Calculated properties

MACE-MPA-0 (machine-learned potential) predicts that HfZrTi2NbN5 (space group Imm2) has a shear modulus (Hill average) of 119.4 GPa, a Young's modulus (Hill average) of 310.9 GPa, a highest zone-centre vibration of the computed cell of 543.0 cm⁻¹, an energy of mixing from HfTi3NbN5 and HfZr3NbN5 in the Imm2 structure of 19.75 meV/atom, a Poisson's ratio (Hill average) of 0.302 and a longitudinal speed of sound in a polycrystal of 7.241 km/s.
PET-OMat-S (machine-learned potential) gives FeCo$_8$Se$_6$S$_2$ (space group I4/mmm, #139) a shear modulus (Hill average) of 44.81 GPa, a Young's modulus (Hill average) of 118.1 GPa, a highest zone-centre vibration of the computed cell of 394.7 cm⁻¹, a Poisson's ratio (Hill average) of 0.318, a longitudinal speed of sound in a polycrystal of 5.016 km/s and a transverse speed of sound in a polycrystal of 2.592 km/s.
PET-OMat-S (machine-learned potential) predicts that monoclinic Nb5TeSeS2 (space group Cm, monoclinic) has a shear modulus (Hill average) of 61.88 GPa, a Young's modulus (Hill average) of 156.4 GPa, a highest zone-centre vibration of the computed cell of 347.6 cm⁻¹, an energy of mixing from Nb5Se2S2 and Nb5Te2S2 in the C2/m structure of 5.984 meV/atom, a Poisson's ratio (Hill average) of 0.264 and a longitudinal speed of sound in a polycrystal of 5.177 km/s.
SevenNet-l3i5+D3(BJ) (machine-learned potential) predicts that Li$_9$BiSb$_2$ (space group Immm, #71) has a shear modulus (Hill average) of 20.03 GPa, a Young's modulus (Hill average) of 51.87 GPa, a highest zone-centre vibration of the computed cell of 383.9 cm⁻¹, an energy of mixing from Li3Bi and Li3Sb in the Fm-3m structure of 1.101 meV/atom, a Poisson's ratio (Hill average) of 0.295 and a longitudinal speed of sound in a polycrystal of 4.026 km/s.
MACE-MPA-0 (machine-learned potential) gives Fe$_2$CoNi (space group P4/mmm, #123) a shear modulus (Hill average) of 59.95 GPa, a Young's modulus (Hill average) of 162.0 GPa, an elastic constant C11 of 208.2 GPa, an elastic constant C12 of 182.8 GPa, an elastic constant C13 of 162.4 GPa and an elastic constant C33 of 205.2 GPa.
PBE gives In4PAs3 (space group Pmm2) (remark: doubtful) a shear modulus (Hill average) of 22.62 GPa, a Young's modulus (Hill average) of 59.12 GPa, a Poisson's ratio (Hill average) of 0.307, a Vickers hardness (empirical estimate) of 3.416 GPa, a longitudinal speed of sound in a polycrystal of 3.969 km/s and a transverse speed of sound in a polycrystal of 2.096 km/s.
MACE-MPA-0 (machine-learned potential) gives ordered Al$_{0.4}$Ga$_{0.6}$As$_{0.6}$Sb$_{0.4}$ (space group R3m, #160) a shear modulus (Hill average) of 27.29 GPa, a Young's modulus (Hill average) of 70.45 GPa, an elastic constant C11 of 98.20 GPa, an elastic constant C12 of 36.34 GPa, an elastic constant C13 of 30.83 GPa and an elastic constant C33 of 112.8 GPa.
PET-OMat-S+D3(BJ) (machine-learned potential) predicts that ordered Cd$_{0.75}$Hg$_{0.25}$SbS$_2$Cl (space group Pm, #6) has a shear modulus (Hill average) of 11.04 GPa, a Young's modulus (Hill average) of 30.45 GPa, a highest zone-centre vibration of the computed cell of 327.8 cm⁻¹, an energy of mixing from CdSbS2Cl and HgSbS2Cl in the Pnma structure of 1.762 meV/atom, a Poisson's ratio (Hill average) of 0.379 and a longitudinal speed of sound in a polycrystal of 3.333 km/s.
Stillinger-Weber (force field) gives Cd$_6$Se$_3$Te$_2$S (space group Cm, #8) a shear modulus (Hill average) of 27.29 GPa, a Young's modulus (Hill average) of 69.28 GPa, a highest zone-centre vibration of the computed cell of 343.1 cm⁻¹ and an energy of mixing from Cd2SeTe and Cd2SeS in the R3m structure of 1.178 meV/atom.
MACE-MPA-0 (machine-learned potential) gives TaNbCS (space group Imm2, #44) a shear modulus (Hill average) of 90.51 GPa, a Young's modulus (Hill average) of 234.2 GPa, a Poisson's ratio (Hill average) of 0.294, a longitudinal speed of sound in a polycrystal of 5.648 km/s, a transverse speed of sound in a polycrystal of 3.051 km/s and an elastic Debye temperature of 425.0 K.
MACE-MPA-0 (machine-learned potential) gives SrPbTi$_2$O$_6$ (space group Fm$\bar{3}$m, #225) a shear modulus (Hill average) of 96.79 GPa, a Young's modulus (Hill average) of 245.0 GPa, a highest zone-centre vibration of the computed cell of 779.1 cm⁻¹, a Poisson's ratio (Hill average) of 0.266, a longitudinal speed of sound in a polycrystal of 6.829 km/s and a transverse speed of sound in a polycrystal of 3.858 km/s.
SevenNet-l3i5 (machine-learned potential) gives RuNi$_2$Cu$_2$ (space group C2/m, #12) a shear modulus (Hill average) of 55.70 GPa and a Young's modulus (Hill average) of 152.8 GPa.
PBEsol gives MgZnSe2 (space group R3m) a shear modulus (Hill average) of 19.94 GPa, a Young's modulus (Hill average) of 53.41 GPa, an elastic constant C11 of 87.79 GPa and an elastic constant C12 of 40.85 GPa.
PET-OMAD-S (machine-learned potential) gives YCuAsP (space group P4/nmm, #129) a shear modulus (Hill average) of 58.69 GPa, a Young's modulus (Hill average) of 148.1 GPa, an elastic constant C11 of 198.0 GPa, an elastic constant C12 of 68.07 GPa, an elastic constant C13 of 58.75 GPa and an elastic constant C33 of 169.6 GPa.
PET-OMat-S (machine-learned potential) gives TaSiC$_2$ (space group P6$_3$mc, #186) a shear modulus (Hill average) of 88.37 GPa, a Young's modulus (Hill average) of 229.8 GPa, an elastic constant C11 of 343.3 GPa, an elastic constant C12 of 109.6 GPa, an elastic constant C13 of 113.3 GPa and an elastic constant C33 of 367.4 GPa.
PET-OMAD-S (machine-learned potential) predicts that Hf$_4$NbN$_5$ (space group R$\bar{3}$m, #166) has a shear modulus (Hill average) of 155.7 GPa, a Young's modulus (Hill average) of 388.2 GPa, an elastic constant C11 of 447.8 GPa, an elastic constant C12 of 134.1 GPa, an elastic constant C13 of 182.8 GPa and an elastic constant C33 of 402.3 GPa.
PET-MAD-S 1.6 (machine-learned potential) predicts that WGeSi (space group I4mm, #107) has a shear modulus (Hill average) of 151.4 GPa, a Young's modulus (Hill average) of 358.5 GPa, an elastic constant C11 of 347.2 GPa, an elastic constant C12 of 108.0 GPa, an elastic constant C13 of 95.10 GPa and an elastic constant C33 of 412.8 GPa.
PET-MAD-S 1.6 (machine-learned potential) predicts that zinc-blende HgSe (space group F$\bar{4}$3m, #216) has a shear modulus (Hill average) of 12.63 GPa, a Young's modulus (Hill average) of 34.70 GPa, an elastic constant C11 of 54.32 GPa, an elastic constant C12 of 41.79 GPa, an elastic constant C44 of 20.11 GPa and a Poisson's ratio (Hill average) of 0.374. In the lab, it shows a shear modulus of 14.8 GPa (isotropic average of measured elastic constants), a C11 of 62.2 GPa (zinc blende, 292 K, ultrasound), a C12 of 46.4 GPa (ultrasonic), a C44 of 23 GPa (single crystal) and a Poisson's ratio of 0.361 (isotropic average of measured elastic constants).
PBE gives Pb$_6$S$_5$Se (space group C2/m, #12) a shear modulus (Hill average) of 30.45 GPa, a Young's modulus (Hill average) of 76.33 GPa, a Poisson's ratio (Hill average) of 0.253, a longitudinal speed of sound in a polycrystal of 3.547 km/s and a transverse speed of sound in a polycrystal of 2.039 km/s.
MACE-MPA-0+D3(BJ) (machine-learned potential) gives Hg$_7$S$_2$Te$_5$ (space group Cm, #8) a shear modulus (Hill average) of 11.67 GPa, a Young's modulus (Hill average) of 31.83 GPa, a Poisson's ratio (Hill average) of 0.364, a longitudinal speed of sound in a polycrystal of 2.662 km/s, a transverse speed of sound in a polycrystal of 1.232 km/s and an elastic Debye temperature of 129.5 K.
PBEsol gives ZnSnO$_3$ (space group C2/m, #12) a shear modulus (Hill average) of 63.85 GPa, a Young's modulus (Hill average) of 163.1 GPa, a Poisson's ratio (Hill average) of 0.277, a longitudinal speed of sound in a polycrystal of 5.863 km/s, a transverse speed of sound in a polycrystal of 3.254 km/s and an elastic Debye temperature of 461.5 K.
PET-OMat-S (machine-learned potential) predicts that MnFePdNi (space group Ama2, #40) has a shear modulus (Hill average) of 24.72 GPa and a Young's modulus (Hill average) of 70.29 GPa.
SevenNet-0 (machine-learned potential) predicts that InAlO$_3$ (space group Cm, #8) has a shear modulus (Hill average) of 35.69 GPa, a Young's modulus (Hill average) of 95.31 GPa, a highest zone-centre vibration of the computed cell of 698.1 cm⁻¹, a Poisson's ratio (Hill average) of 0.335, a longitudinal speed of sound in a polycrystal of 5.199 km/s and a transverse speed of sound in a polycrystal of 2.589 km/s.
MACE-MPA-0 (machine-learned potential) predicts that Ga4AlP5 (space group R3m) has a shear modulus (Hill average) of 41.53 GPa, a Young's modulus (Hill average) of 106.8 GPa, an elastic constant C11 of 145.9 GPa, an elastic constant C12 of 56.60 GPa, an elastic constant C13 of 47.08 GPa and an elastic constant C33 of 152.6 GPa.